Calculated properties

Q: What does GGA-PBEsol give for NiPt3Ti4Ge4 (#160) (+3% (0001) biaxial strain)?
A: The atomic volume is 17 Å3/atom.

Q: What does HSE06@PBE give for AlBP2 (#160)?
A: The computed bandgap is 1.3 eV.

Task: estimate the PET-MAD-S 1.6 (machine-learned potential) result for Hg2Pt (#123) (uniaxial strain ∥ [110]: +1.5%).
Answer: lowest q = 0 optical phonon frequency ν_opt (minus sign if imaginary) 50.61 cm^-1

Q: What does PET-OMat-S (machine-learned potential) give for Pb6SnSe7 (I4/mmm)?
A: The formation enthalpy is -0.5 eV/atom.

Q: What does MACE-MPA-0 (machine-learned potential) give for Co3Ti3Ge2Si (#174)?
A: The formation enthalpy is -0.7 eV/atom.

Q: What does HSE give for a 2D slab of SbAlSe2Te (lattice parameters set to SbScSe2Te values)?
A: The computed smallest direct gap is 1.164 eV.

Q: What does GGA-PBEsol give for a 2D slab of chromium oxide bromide (CrOBr)?
A: The IP is 5.1 eV.

Q: What does GGA-PBEsol give for anatase-type tin(IV) oxide?
A: The lowest q = 0 optical phonon frequency ν_opt (minus sign if imaginary) is 141.7 cm^-1.

Q: What does GGA-PBE give for Al3Cu3Ru2 (#187)?
A: The D_calc is 6.731 g/cm³, the mean nearest-neighbor separation is 2.461 Å, the lattice constant a is 4.181 Å, the c-axis length is 7.721 Å and the Ru-site bond length averaged over the 11 nearest neighbours is 2.620 Å.

Task: estimate the GGA-PBE result for copper monobromide (CuBr) (#205) (at p = 2 GPa).
Answer: computed smallest direct gap 0.460 eV
As measured, CuBr (F-43m) at ambient pressure has a band gap of 2.94 eV (298 K).

Q: What does GGA-PBE give for Ga2InN3 (P-3m1) (-1% uniaxial strain along [11-20])?
A: The atomic volume is 11 Å3/atom.

Q: What does GFN1-xTB (tight binding) give for Mo2WNbS8 (#156) (+1% (0001) biaxial strain)?
A: The D(E) averaged from about 0.4 eV below to about 0.4 eV above EF is 0.239 states/eV per atom, the strain energy is 2.136 meV per atom and the average in-plane stress (tensile positive) is 1.852 GPa.

Q: What does PBE+SOC give for alpha-elemental tin?
A: The total density of states (TDOS) at EF is 0.079 states/eV per atom.

Q: What does PET-OMat-S (machine-learned potential) give for NaAgClBr (R3m)?
A: The lowest q = 0 optical phonon frequency ν_opt (minus sign if imaginary) is 57.47 cm^-1.

Task: estimate the GGA-PBEsol result for Al6PAs2Sb3 (#156) (+1.5% (0001) biaxial strain).
Answer: lattice constant a 4.225 Å, c-axis length 20.28 Å, D_calc 3.749 g/cm³, mean nearest-neighbor separation 2.523 Å, min. As–1NN distance 2.465 Å and longest As–neighbour distance in the first coordination sphere 2.547 Å

Task: estimate the PBE+D3(BJ) result for tungsten(IV) sulfide (WS2) (#194) ((0001) biaxial strain, ε∥ = +1%, ε⊥ = 0) (remark: without LO-TO splitting).
Answer: ω_max(Γ) 433 cm^-1
Experiment gives WS2 (P63/mmc) a highest zone-centre phonon of 438 cm⁻¹ (at 300 K, by infrared reflectance, on a pressed pellet).